Computed values

The (110) surface of Nb2Mo3 (space group P4/mmm) (4.5 Å film) was studied in r2SCAN, where its electron work function equals 4.41 eV. Pb substituting for Sb in Cu4InSb (space group F-43m) (1 in 4) was studied in PBEsol, where its ΔE_sub equals 0.12 eV. Within MACE-MPA-0 (machine-learned potential), chlorine incorporated on the oxygen sublattice (Cl_O) (next to 2 Bi and 2 In) in BiIn₂O₅ (space group C2/c) (substituted fraction x = 1/20) is found to have a ΔE_sub of 0.72 eV. The (010) surface of La2CoMnO6 (space group P21/c) (10.8 Å film) was studied in SOGGA, where its total magnetic moment per atom equals 0.60 μB per atom. Within OFR2, a neutral indium vacancy (V_In) in ordered Hf₂In₀.₅Ga₀.₅ (space group P4/mcc) (24-atom cell, chemical potentials of the pure elements) (remark: doubtful: it includes the strain energy of another functional's geometry) is found to have a formation energy E_f of 1.57 eV. Within HSE06, a neutral zinc-on-calcium antisite defect (Zn_Ca) (next to 6 Cu and 6 P) in Zn₂Cu₂Ca₃P₄ (space group P-3m1) (33-atom cell, chemical potentials of the pure elements) (remark: doubtful: it includes the strain energy of another functional's geometry) is found to have a formation energy E_f of 3.31 eV. Within BEEF-vdW, a neutral chlorine vacancy (V_Cl) (site 2 of 3) in ZnTlCl₃ (space group Cc) (30-atom cell, chemical potentials of the pure elements) (remark: doubtful: it includes the strain energy of another functional's geometry) is found to have a formation energy E_f of 3.43 eV. Within r2SCAN, ordered La₂PtPdAs₁.₅P₀.₅ (space group Imm2) is found to have a mean bond length at the As site for 3-fold coordination of 2.535 Å. Within r2SCAN, V₅Ta (space group P2/m) is found to have an average volume per atom of 14.1 Å^3/atom. Within PET-OMat-S (machine-learned potential), tantalum incorporated on the tungsten sublattice (Ta_W) in Al₃W (space group Pmm2) (substituted fraction x = 1/8) is found to have a ΔE_sub of -0.35 eV. Within r2SCAN, InPt₂Ba₂(010) surface (space group C2/c) (9.3 Å thin film) is found to have a surface energy σ of 0.82 J m⁻². Within mBEEF, a neutral Nb vacancy (next to 5 Nb and 3 Ta) in Ta2Nb5 (space group C2/m) (28-atom cell) is found to have a density of states within about 0.4 eV of the Fermi energy of 1.261 states/eV per atom. Pb substituting for Sn in HfZrSn (space group P4/nmm) (1 in 8) was studied in r2SCAN, where its density of states within about 0.4 eV of the Fermi energy equals 0.747 states/eV per atom. A neutral Sb-on-P antisite in Ga6P2As3Sb (space group Pmm2) (24-atom cell, from the pure elements) was studied in optB86b-vdW (remark: doubtful: it includes the strain energy of another functional's geometry), where its formation energy E_f equals 0.97 eV. Within PBEsol, Zn₃Cd₄SeS₆ (space group C2) (closely spaced impurity pair) is found to have a theoretical widest gap in the density of states around EF of 1.149 eV and a theoretical HOMO-LUMO energy gap ΔEHL of 1.149 eV. Within LDA, a 2D sheet of Sb₂SSeTe (space group C2/m) (3 layers thick) is found to have an ionisation energy of 5.00 eV. Copper incorporated on the gallium sublattice (Cu_Ga) in SC16 GaAs (substituted fraction x = 1/32) was studied in r2SCAN, where its ΔE_sub equals 1.26 eV. Lead incorporated on the aluminum sublattice (Pb_Al) (next to 11 Al, 2 Cu, 1 Ir and 1 Ru) in Al₈Cu₂IrRu (space group C222) (substituted fraction x = 1/24) was studied in r2SCAN, where its lattice parameter a equals 5.032 Å, its unit-cell parameter b equals 8.427 Å, its lattice constant c equals 8.723 Å, its ⟨dNN⟩ (dopant site, 15-fold coordination) equals 3.080 Å and its lattice volume change on a per-atom basis equals 2.170 %. Within MACE-MPA-0 (machine-learned potential), O substituting for N (next to 3 In and 3 Sc) in ScInN2 (space group C2/c) (1 in 16) is found to have a ΔE_sub of -2.98 eV. Gold incorporated on the ruthenium sublattice (Au_Ru) in Ru₂MoTi₃ (space group P4/mmm) (substituted fraction x = 1/8) was studied in LDA, where its density of states within about 0.4 eV of the Fermi energy equals 0.694 states/eV per atom. Measurements on bulk TaYN2O (alloy, Pnma) find a band gap of 2.1 eV (diffuse reflectance). TaYN₂O(100) surface (space group Pnma) (5.7 Å thin film) was studied in HSE06, where its theoretical band gap equals 3.18 eV. Mo₃GeSi₅(010) surface (space group Imm2) (19.3 Å thin film) was studied in PBEsol, where its theoretical band gap equals 0.00 eV. Sr₅Ge₂Sb (space group Fmmm) was studied in r²SCAN+SOC, where its density of states within about 0.4 eV of the Fermi energy equals 0.286 states/eV per atom. Within SevenNet-0 (machine-learned potential), K2AgNiBr6 (space group R-3) (remark: without LO-TO splitting) is found to have a highest phonon wavenumber at q = 0 (without LO–TO splitting) of 187 cm-1.